Computed values

Task: estimate the HSE06 result for the (001) face of CuSnSbSe<sub>3</sub> [P2<sub>1</sub>/m, no. 11] (8.7 Å thick layer).
Answer: calculated smallest direct gap 1.055 eV

Task: estimate the TASK result for the (100) face of ordered Mg<sub>0.5</sub>Hg<sub>0.5</sub>S [Pna2<sub>1</sub>, no. 33] (14.2 Å thick layer).
Answer: calculated smallest direct gap 2.710 eV

Q: What does HSE03 give for a sheet of TiSn4S5Se5 [Cm] (1 layer)?
A: The calculated smallest direct gap is 1.239 eV.

Q: What does HSEsol give for the (110) surface of SrAuP [P213] (9.3 Å film)?
A: The calculated smallest direct gap is 1.218 eV.

Q: What does HSE12s give for the (010) surface of Sc2TiO5 [Cmcm] (10.2 Å film)?
A: The calculated smallest direct gap is 5.279 eV.

Q: What does vdW-DF2 give for the (010) surface of YO2 [C2/m] (5.6 Å film)?
A: The calculated smallest direct gap is 1.880 eV.

Q: What does HSE06 give for the (101) face of BaMgPF [P4/nmm, no. 129] (7.8 Å thick layer)?
A: The calculated smallest direct gap is 2.292 eV.

Task: estimate the r2SCAN result for the (010) face of AgZnInTe<sub>3</sub> [Cm, no. 8] (6.7 Å thick layer).
Answer: calculated smallest direct gap 1.349 eV

Q: What does LDA give for the (11-20) face of KICl<sub>2</sub> [P6<sub>3</sub>/mmc, no. 194] (10.0 Å thick layer)?
A: The calculated smallest direct gap is 1.779 eV.

Q: What does TASK give for the (110) face of CdPo [F-43m, no. 216] (9.5 Å thick layer)?
A: The calculated smallest direct gap is 1.641 eV.

Q: What does HSE03+SOC give for the (010) face of ordered Cs<sub>0.5</sub>Rb<sub>0.5</sub>InO [Cm, no. 8] (7.1 Å thick layer) (remark: doubtful: the cells may differ in a second way, such as a distortion that only some of them made, so their differences needn't come from the stated change)?
A: The calculated smallest direct gap is 1.440 eV.

Task: estimate the r2SCAN result for Ag<sub>2</sub>GeS<sub>3</sub> [Cc, no. 9].
Answer: calculated smallest direct gap 0.880 eV
As measured, Ag2GeS3 (Cmc21) has a smallest direct gap of 2.13 eV (powder, UV-vis diffuse reflectance).

Task: estimate the HSE12s result for Al<sub>5</sub>NP<sub>3</sub>As [Imm2, no. 44].
Answer: calculated smallest direct gap 1.851 eV

Q: What does HSE06 give for the (010) face of Cs<sub>2</sub>SiH<sub>2</sub>F<sub>4</sub> [C2/m, no. 12] (5.9 Å thick layer)?
A: The calculated smallest direct gap is 5.172 eV.

Q: What does HSE06 give for the (110) surface of CaTiF6 [Fm-3m] (11.6 Å film)?
A: The calculated smallest direct gap is 5.970 eV.

Q: What does LDA give for the (010) face of ordered Mg<sub>0.5</sub>Cd<sub>0.25</sub>Zn<sub>0.25</sub>O [Cm, no. 8] (6.7 Å thick layer)?
A: The calculated smallest direct gap is 1.834 eV.

Q: What does r2SCAN give for the (11-20) face of LaTlSSe [R3m, no. 160] (6.4 Å thick layer)?
A: The calculated smallest direct gap is 1.792 eV.

Task: estimate the r²SCAN+D3(BJ) result for the (100) surface of TiGeO4 [C2/m] (4.7 Å film).
Answer: calculated smallest direct gap 2.592 eV

Q: What does LDA (VWN) give for the (010) face of GaAlNSb [Cc, no. 9] (7.5 Å thick layer)?
A: The calculated smallest direct gap is 0.566 eV.

Q: What does GW (G0W0 from r²SCAN) give for a 2D form of BSe [Fmm2, no. 42] (3-layer stack)?
A: The calculated smallest direct gap is 4.368 eV.

Task: estimate the HSE06 result for the (10-10) face of BaTiV<sub>2</sub>O<sub>8</sub> [P-3m1, no. 164] (14.3 Å thick layer).
Answer: calculated smallest direct gap 3.884 eV

Q: What does r2SCAN give for the (110) face of Rb<sub>2</sub>HgO<sub>2</sub> [I4/mmm, no. 139] (5.8 Å thick layer)?
A: The calculated smallest direct gap is 2.606 eV.

Q: What does HSE06 give for HgS [Pmmn, no. 59]?
A: The calculated smallest direct gap is 0.754 eV.
As measured, HgS (P3221) has a band gap of 2.0 eV.

Q: What does PBEsol give for the (010) face of MgCdZnTe<sub>3</sub> [Cm, no. 8] (8.9 Å thick layer)?
A: The calculated smallest direct gap is 1.919 eV.